Task: estimate the DFT-r2SCAN result for B2S3 (Cmc21) (ε_[100] = -0.5%, uniaxial) (remark: without LO-TO splitting).
Answer: highest phonon wavenumber at q = 0 (without LO–TO splitting) 722 cm-1

Q: What does DD-RSH-CAM give for CdHfN2 (I-42d) (on the lattice of ZnHfN2)?
A: The calculated minimum direct energy gap is 4.087 eV.

Q: What does DFT-PBEsol give for titanium vanadium niobium nitride (TiVNb2N2) (Imm2) (constrained to the TiVMo2N2 lattice)?
A: The electron-phonon resistivity at 300 K is 50.0 μΩ cm.

Task: estimate the DFT-PBEsol result for Li2MoOF5 (Cm).
Answer: lowest zone-center optical phonon frequency (negative if imaginary) 162.7 cm-1

Q: What does optB86b-vdW give for tungsten zirconium carbide (WZrC2) (P-6)?
A: The cell volume per atom is 12.2 Å³ per atom.

Q: What does DFT-HSE06 give for MoSi2-type Cr2Al?
A: The lowest zone-center optical phonon frequency (negative if imaginary) is 270.5 cm-1.

Q: What does PET-OMat-S (machine-learned potential) give for lithium rhodium sulfide (LiRhS2) (P-3m1)?
A: The bulk modulus K is 74 GPa.

Q: What does DFT-r2SCAN give for MgSc2O4 (Cmcm)?
A: The m_h* (harmonic average over directions) is 1.095 mₑ.

Task: estimate the MACE-MPA-0 (machine-learned potential) result for the Cu-Ag compound Cu2Ag (Cmcm).
Answer: E_f 0.09 eV per atom

In the lab, AgCuIn2Se4 (alloy, I-42d) shows a band gap of 1.09 eV (film, 300 K, optical transmission).
Task: estimate the M05-2X result for silver copper indium selenide (AgCuIn2Se4) (I-4).
Answer: calculated band-gap energy 3.35 eV

When unstrained GeO2 (P42/mnm) is measured, the static permittivity is 14.5 (single crystal, in the basal plane, infrared reflectance).
Q: What does SG4 give for α-quartz GeO2 (biaxially strained by -1.5% in the (0001) plane)?
A: The low-frequency dielectric constant is 6.4.

Task: estimate the SCAN+rVV10 result for Ag2CdSiSe2Te2 (C2).
Answer: electron effective mass m* 0.09 mₑ